silicon dioxide (SiO2) (P1), substitutional Bi impurity at the Si site (site 3 of 4), 12.5% Bi
functional: PBEsol
mean distance between the dopant and its 4 nearest neighbours: 2.112 Å
per-atom volume change ΔV/V0: 0.826 %

elemental phosphorus (P), substitutional Ge in a sheet, 1 in 32
functional: PBEsol
ionization potential: 5.7 eV

spinel magnesium indate (Fd-3m)
functional: PBEsol
density: 5.890 g/cm³
nearest-neighbor distance averaged over all atoms: 2.076 Å
lattice parameter a: 8.951 Å
mean interatomic distance between magnesium and its 4 nearest neighbouring atoms: 2.032 Å
measured: a = 8.81 Å (spinel)

PbCdSe2 (R-3m), neutral Pb vacancy, 28-atom cell, from the pure elements
functional: LDA
remark: doubtful: it includes the strain energy of another functional's geometry
energy of formation: 2.1 eV

Ti2GaSeS2 (C2)
functional: PBEsol
lattice parameter a: 7.487 Å
lattice constant b: 5.930 Å
cell length c: 4.644 Å
density: 5.263 g/cm³
nearest-neighbor distance averaged over all atoms: 2.469 Å
β (conventional cell): 109.2 degrees

InGaS2 (P6_3mc), free-standing 2D crystal, 1 layer
functional: LDA
remark: doubtful: it includes the strain energy of another functional's geometry
enthalpy of formation: -0.6 eV/atom

NaCl-type tin(II) selenide
functional: rev-vdW-DF2
enthalpy of formation: -0.5 eV/atom
measured: SnSe (Pnma): formation enthalpy -86.4 kJ/mol

calcite-type scandium orthoborate, substitutional Ge impurity at the B site, 1 in 6
functional: LDA
net spin magnetisation per cell: 1 μB
largest atomic spin magnetic moment: 0.574 μB

wurtzite ZnTe (P63mc), (10-10) surface, 14.8 Å film
functional: PBEsol
electron affinity: 3.6 eV
measured: ZnTe (F-43m): electron affinity 3.53 eV

InAlO3 (R32)
functional: SevenNet-l3i5 (machine-learned potential)
GH: 83.71 GPa
VRH Young's modulus: 218.8 GPa
elastic stiffness c11: 333.4 GPa
elastic stiffness c12: 165.8 GPa
elastic stiffness c13: 111.8 GPa
elastic stiffness c33: 277.1 GPa

V2MnCo (P4/mmm), (110) surface, 4.0 Å film
functional: r2SCAN
remark: doubtful
net spin moment: 0.0 μB/atom

YScSi2O7 (C2)
functional: PBEsol
volume: 12 Å^3/atom

Li2SnN2 (P-3m1), (10-11) surface, 7.6 Å film
functional: PW91
surface energy γ: 0.8 J m⁻²

Hf6Co3NiSi6 (Cm)
functional: LDA
remark: doubtful: it includes the strain energy of another functional's geometry
enthalpy of formation: -0.9 eV/atom

Al5AsP4 (Cm)
functional: PBEsol
volume: 21 Å^3/atom

FeB-type hafnium monosilicide(001) surface, 5.2 Å film
functional: LDA
surface energy γ: 2.7 J m⁻²